Simulation summary

PtCu5Sn6 (space group No. 12), biaxially strained by +3% in the (001) plane by DFT (PBEsol) → volume 19.2 Å³/atom
A-type Sc2O3 by PET-OMat-S+D3(BJ) (machine-learned potential) → volume 11.0 Å³/atom; vs expt.: Sc2O3 (Ia-3): volume = 11.80 Å³/atom (diffraction)
CdI2-type FeBr2 (space group P-3m1), -2% uniaxial strain along [11-20] by rev-vdW-DF2 → volume 24.0 Å³/atom; vs expt.: unstrained FeBr2 (P-3m1): volume = 25.63 Å³/atom (293 K, diffraction)
Al4C2Ge (space group No. 160), under 9 GPa by DFT (r2SCAN) → volume 13.2 Å³/atom
CaCo2ZrO6 (space group No. 155) by DFT (PBEsol) → volume 9.6 Å³/atom
Mg2Cu2SiGeO8 (space group No. 44), biaxially strained by +2.4% in the (100) plane by MACE-MPA-0 (machine-learned potential) → volume 10.6 Å³/atom
rutile NbO2 by CHGNet 0.3.0 (machine-learned potential) → volume 12.2 Å³/atom; vs expt.: NbO2 (I41/a): volume = 11.69 Å³/atom (diffraction)
MgCdZn2S4 (space group No. 156), +3% uniaxial deformation along [0001] by DFT (PBEsol) → volume 21.6 Å³/atom
CuPt-ordered InGaSb2 (space group R3m), at 2 GPa by DFT (PBE) → volume 32.3 Å³/atom
LiGaO2 (space group No. 194) by PET-MAD-S 1.6+D3(BJ) (machine-learned potential) → volume 10.6 Å³/atom; vs expt.: LiGaO2 (Pna21): volume = 10.75 Å³/atom (diffraction)
Pb3SnSeTe3 (space group No. 123) by GFN1-xTB (tight binding) → volume 27.9 Å³/atom
AlB3N2P2 (space group No. 187) by GFN1-xTB (tight binding) → volume 13.2 Å³/atom
AlN (space group No. 225), under 1.5 GPa by PW91 → volume 8.4 Å³/atom; vs expt.: AlN (P63mc) at ambient pressure: volume = 10.43 Å³/atom (diffraction)
In5Sb4Bi (space group R3m), +0.75% uniaxial strain along [0001] by DFT (PBEsol) → volume 35.5 Å³/atom
NiAgCu2 (space group R-3m) by DFT (PBEsol) → volume 12.5 Å³/atom
rock salt SnSe (space group No. 225) by DFT (PBEsol) → volume 26.3 Å³/atom; vs expt.: volume = 27.27 Å³/atom (diffraction)
AgZnGaAs2 (space group No. 10) by DFT (PBE) → volume 20.3 Å³/atom
LiAlO2 (space group No. 141) by DFT (PBE) → volume 8.1 Å³/atom; vs expt.: LiAlO2 (P41212): volume = 10.43 Å³/atom (345 K, diffraction)
ZnHgSeTe (space group No. 25), biaxially strained by +1.5% in the (001) plane by DFT (PBE) → volume 30.3 Å³/atom
WSSe (space group No. 156) by PET-MAD-S 1.6+D3(BJ) (machine-learned potential) → volume 19.3 Å³/atom
NaSb3O9 (space group No. 191), biaxially strained by -2% in the (0001) plane by PET-OMat-S (machine-learned potential) → volume 14.3 Å³/atom
AsI3 (space group R-3) by PET-MAD-S 1.6+D3(BJ) (machine-learned potential) → volume 37.8 Å³/atom; vs expt.: volume = 40.19 Å³/atom (diffraction)
YCd4SbO4 (space group No. 123) by DFT (PBEsol) → volume 17.4 Å³/atom
21R-SiC, +0.75% uniaxial deformation along [1-100] by DFT (PBEsol) → volume 10.4 Å³/atom; vs expt.: unstrained SiC (P3m1): volume = 10.34 Å³/atom (diffraction)
HfZrWC (space group P-6m2), -2% uniaxial strain along [0001] by RPBE → volume 16.6 Å³/atom
Ga2Al2SbAs3 (space group No. 42), under 4 GPa by PET-MAD-S 1.6 (machine-learned potential) → volume 23.0 Å³/atom
WMo3N4 (space group No. 186), biaxially strained by +2% in the (0001) plane by DFT (PBEsol) → volume 10.1 Å³/atom
LaAlO3 (space group I4/mcm) by DFT (PBE) → volume 11.1 Å³/atom; vs expt.: LaAlO3 (Pm-3m): volume = 11.11 Å³/atom (diffraction)
Cs2RbGe3I9 (space group No. 164) by DFT (PBE) → volume 42.9 Å³/atom
TiSiC2 (space group No. 156), biaxially strained by +1.2% in the (0001) plane by RPBE → volume 12.2 Å³/atom
TiSi3O8 (space group No. 10) by DFT (PBE) → volume 8.7 Å³/atom
AgIn (space group No. 123), biaxially strained by +2.4% in the (001) plane by PET-OMat-S (machine-learned potential) → volume 21.6 Å³/atom